RbLiTiTe₃ in P2₁/m, no. 11 by r2SCAN+rVV10 -> atomic volume 30.4 Å³ per atom
Li₃SrCuN₂ in I4₁md, no. 109 by DFT (r2SCAN) -> conduction-band effective mass 0.36 mₑ
Pr3Ni4Ge4 in Immm by DFT (r2SCAN) -> worst-axis resistivity scaling figure of merit ρ0 × λ 25.2 ×10⁻¹⁶ Ω m²
Co₃Pd in P6₃/mmc, no. 194 by DFT (r2SCAN) -> mean interband ε″ (800–2500 nm) 38
Ba₃ZnSn₃ in C2/m, no. 12 by DFT (r2SCAN) -> Sn 5p electron count per atom (filled states) 3.7, centre of gravity of the occupied Sn 5p states with respect to the Fermi energy -1.95 eV
Ba₂Cu₄Sb₃As in P4̄m2, no. 115 by DFT (r2SCAN) -> Ba 5p electron count per atom (filled states) 6.0, centre of gravity of the occupied Ba 5p states with respect to the Fermi energy -13.46 eV, Cu 3d electron count per atom (filled states) 9.8, centre of gravity of the occupied Cu 3d states with respect to the Fermi energy -2.95 eV, Sb 5s electron count per atom (filled states) 1.7, centre of gravity of the occupied Sb 5s states with respect to the Fermi energy -9.43 eV
BaPd₂Al₅ in Immm, no. 71 by DFT (r2SCAN) -> atomic volume 19.9 Å³ per atom
CaCeNb2O8 in I-4 by r2SCAN shifted to the HSE06 gap -> direct absorption onset at α = 1 μm⁻¹ 3.26 eV, calculated onset energy in excess of the band gap Eg 0.04 eV, direct absorption onset at α = 10 μm⁻¹ 3.36 eV, direct contribution to the absorption coefficient at 589 nm 0.00 per μm, photovoltaic efficiency limit of a 0.5 μm film from direct optical transitions 2.5 %
CuAu-type CuInS₂ by DFT (r2SCAN) -> me* (∥ ab) 0.11 mₑ, me* along c 0.093 mₑ; vs measured: CuInS2 (I-42d): electron mass 0.16 m_e
Sc₄Ag₃Zn in P4/mmm, no. 123 by DFT (r2SCAN) -> mean Bader charge on scandium atoms 1.52 e, mean Bader charge on silver atoms -1.55 e, mean Bader charge on zinc atoms -1.44 e
C₂₂H₂₄O₆S₂ in P1̄, no. 2 by r2SCAN+rVV10 -> energy above the convex hull 199 meV/atom, cohesive energy per atom 4.84 eV/atom, density 1.54 g cm⁻³
Ca2Cu3AuSn4 in P-4m2 by DFT (r2SCAN) -> unscreened free-carrier plasma energy ħω_p 5.78 eV, smallest principal Drude plasma energy ħω_p 5.30 eV, lowest-energy plasmon 12.19 eV, quasi-static Q_LSPR (−ε1/ε2) at 633 nm 0.70, total solar absorptance of an opaque surface 36 %, luminous transmittance of a 10 nm thick film 42 %
TlBa₂MnCl₈ in P1̄, no. 2 by hybrid DFT (HSE06) -> max. abs. magnetic moment per Mn atom (within atomic spheres) 3.74 Bohr magnetons
high-pressure orthorhombic FeP₄ by DFT (r2SCAN) -> mean Bader charge on iron atoms 0.35 e, mean Bader charge on phosphorus atoms -0.09 e
ScZrRuCu in P4mm, no. 99 by DFT (r2SCAN) -> Sc-3d N(EF) per eV per Sc atom 0.63, Zr-4d N(EF) per eV per Zr atom 0.95, Ru-4d N(EF) per eV per Ru atom 0.31, Cu-3d N(EF) per eV per Cu atom 0.17
Ni₃CuGa₂ in P3̄m1, no. 164 by DFT (r2SCAN) -> Ni 3d electron count per atom (filled states) 8.9, centre of gravity of the occupied Ni 3d states with respect to the Fermi energy -2.01 eV, Cu 3d electron count per atom (filled states) 9.7, centre of gravity of the occupied Cu 3d states with respect to the Fermi energy -3.13 eV, Ga 4s electron count per atom (filled states) 1.2, centre of gravity of the occupied Ga 4s states with respect to the Fermi energy -7.73 eV